{"compound": "BaCaAuSi3", "space_group": "Fmmm", "method": "r²SCAN", "Bader partial charge averaged over Ba sites [e]": 1.21, "Bader partial charge averaged over Ca sites [e]": 1.46, "Bader partial charge averaged over Au sites [e]": -1.38, "Bader partial charge averaged over Si sites [e]": -0.43}
{"compound": "Rh₇B₃", "space_group": "P6₃mc", "method": "r²SCAN", "absorption cross section per unit volume of a small sphere in water from 400 to 700 nm [μm²/μm³]": 15, "absorption cross section per unit volume of a small sphere in water from 700 to 1350 nm [μm²/μm³]": 3.3}
{"compound": "Mg2RhAu3", "space_group": "Pm", "method": "r²SCAN", "Fermi-level density of states g(EF) in the presence of SOC [per eV per atom]": 0.44}
{"compound": "Ti₃GeCN", "space_group": "P-3m1", "method": "r²SCAN", "width of the hyperbolic region [eV]": 0.00, "mean ε2 over 800–2500 nm (interband only, no Drude term)": 47}
{"compound": "MgSeO₄", "space_group": "Cmcm", "method": "r²SCAN", "average Bader volume per Mg atom [Å^3]": 4.8, "average Bader volume per Se atom [Å^3]": 8.0, "average Bader volume per O atom [Å^3]": 14.9}
{"compound": "Hg₂TaV₂S₆", "space_group": "P-1", "method": "r2SCAN+rVV10", "total magnetic moment per atom [μB/atom]": 0.32}
{"compound": "Na₂CaHgF₆", "space_group": "R3", "method": "r²SCAN", "conduction-band effective mass [m_e]": 0.77}
{"compound": "MgTe", "space_group": "R-3m", "method": "r2SCAN+rVV10", "calculated smallest direct gap [eV]": 3.06, "bandgap calculated with spin–orbit coupling (SOC) [eV]": 2.87, "measured": "MgTe (F-43m): band gap = 3.6 eV; MgTe (phase not stated): band gap = 3.6 eV"}